How well do first-principles methods describe K6Sn3As5 (Pmmn)?

Volume. Calculations give 30.58 Å³/atom with r2SCAN+rVV10. In the lab it is 31.00 Å³/atom (diffraction).